Calculated properties

DFT-PBEsol run on chalcopyrite CuInSe2(1 1 0) slab, 8.2 Å thick film finished: ionization potential = 5.1 eV [expt.: CuInSe2 (I-42d): ionisation energy 5.65 eV (single crystal, (011) face, photoelectron spectroscopy)]
DFT (LDA) run on Cu, film with its surfaces parallel to the (0001) planes, thickness of about 13 Å, with substitution of the outermost Cu by Ir finished: WF = 6.1 eV
MACE-MPA-0 (machine-learned potential) run on Co2 Ge6 Ir1 Mn3 [Cmmm] finished: ΔH_f = -0.2 eV atom⁻¹
DFT-HSE06 run on Bi3 In1 S3 Se3 [Cm], P at the Se position (next to 6 Bi), substituted fraction x = 1/9 finished: theoretical width of the largest electronic gap close to E_F = 1.056 eV, theoretical E_LUMO − E_HOMO = 0.000 eV
DFT-r2SCAN run on Al4 Cu1 Pt3 [R3], Sn at the Al position (next to 1 Cu and 6 Pt), doped with 6.25% tin finished: lattice constant a = 6.903 angstrom, c-axis length = 8.455 angstrom, average nearest-neighbor distance at the 7-coordinate dopant site = 2.706 angstrom, relative change in volume per atom = 1.971 %
DFT-PBEsol run on Pt1 Ru5 [P-6m2], (0001) biaxial strain, ε_∥ = +1.5% finished: electronic density of states near the Fermi level (within about 0.4 eV) = 0.980 states/eV per atom
DFT-HSE06 run on Al2 O3(11-20) slab [R3m], 4.5 Å thick film finished: theoretical bandgap energy = 4.6 eV [expt.: bulk Al2 O3 (phase not stated): band gap 8.86 eV]
RPBE run on VO2(R), (1 0 0) facet, 11.3 Å thick film finished: WF = 5.5 eV [expt.: VO2 (P21/c): work function 4.81 eV]
PET-OMat-S (machine-learned potential) run on Co9 Ir2 Rh1 [P-62m] finished: G_H = 107.8 GPa, Young's modulus (Voigt–Reuss–Hill average) = 273.8 GPa, highest Γ-point phonon frequency of the simulation cell = 278.3 cm⁻¹, mixing energy relative to IrCo3 and RhCo3 in the P-6m2 structure = -4.459 meV atom⁻¹, Poisson's ratio ν_H in the Hill approximation = 0.270, longitudinal acoustic velocity (polycrystalline average) = 5.398 km s⁻¹
DFT-PBE run on C6 Mo3 Ta2 Zr1 [P2/m] finished: electronic density of states near the Fermi level (within about 0.4 eV) = 0.416 states/eV per atom
optB88-vdW run on Si3 Sr5 [I4/mcm], neutral Si vacancy (8-fold site), 32-site supercell finished: electronic density of states near the Fermi level (within about 0.4 eV) = 0.467 states/eV per atom
SevenNet-l3i5+D3(BJ) (machine-learned potential) run on HfSSe [C2/m] finished: atomic volume = 23 Å³ per atom
PET-OMat-S (machine-learned potential) run on Ni2 Ru1 Si6(0 0 1) slab [Immm], 5.8 Å thick film finished: surface energy = 1.5 J/m^2
DFT-PBE run on Hf1 W1(1 1 0) slab [Pm-3m], 14.0 Å thick film finished: electronic density of states near the Fermi level (within about 0.2 eV) = 1.424 states/eV per atom
rVV10 run on Fe2 P2 S3 Se3 [Cm] finished: lattice constant a = 6.121 angstrom, b-axis lattice constant = 10.63 angstrom, c-axis length = 6.824 angstrom, theoretical density = 3.974 g/cm³, mean nearest-neighbour (NN) spacing = 2.209 angstrom, interaxial angle β in the conventional cell = 107.5 degrees
DFT-PBEsol run on CaMg2I6, sheet finished: lattice constant a = 4.214 angstrom, b-axis lattice constant = 22.08 angstrom, vertical distance between the top and bottom atoms = 3.523 angstrom
DFT-PBEsol run on As1 Sb1 Si1 Zn1 [R3m], neutral Si on the As site, 28-site supercell finished: electronic density of states near the Fermi level (within about 0.4 eV) = 0.149 states/eV per atom
DFT-r2SCAN run on Cd2 Hg1 Mg1 S2 Te2 [Cm] finished: hole effective mass m_h* harmonically averaged over directions = 0.274 m_0, mixing energy relative to CdHgSTe and CdMgSTe in the P3m1 structure = -11.92 meV atom⁻¹
DFT (LDA) run on TiO2-II(0 1 0) slab, 10.9 Å thick film finished: theoretical lowest direct bandgap = 2.622 eV [expt.: bulk TiO2 (anatase, I41/amd): smallest direct gap 3.5 eV]
PET-OMat-S (machine-learned potential) run on Si1 Ta2(1 0 1) slab [I4/mcm], 7.8 Å thick film finished: surface energy = 2.5 J/m^2
DFT-PBE run on Ge1 N4 Si2 [I-42d], Se at the N position, substituted fraction x = 1/16 finished: lattice constant a = 6.685 angstrom, c-axis length = 6.895 angstrom, average nearest-neighbor distance at the 3-coordinate dopant site = 2.306 angstrom, relative change in volume per atom = 6.390 %
DFT-PBE run on Ge3Si2C [P3m1] finished: lattice constant a = 3.748 angstrom, c-axis length = 9.265 angstrom
DFT-PBEsol run on As5 P1 Pb1 Sn2 Zn3 [I212121] (remark: doubtful: it includes the strain energy of another functional's geometry) finished: ΔH_f = -0.1 eV atom⁻¹
DFT-PBE run on Ir1 O4 Ti1(0 1 0) slab [Cmmm], 9.8 Å thick film finished: electronic density of states near the Fermi level (within about 0.2 eV) = 0.512 states/eV per atom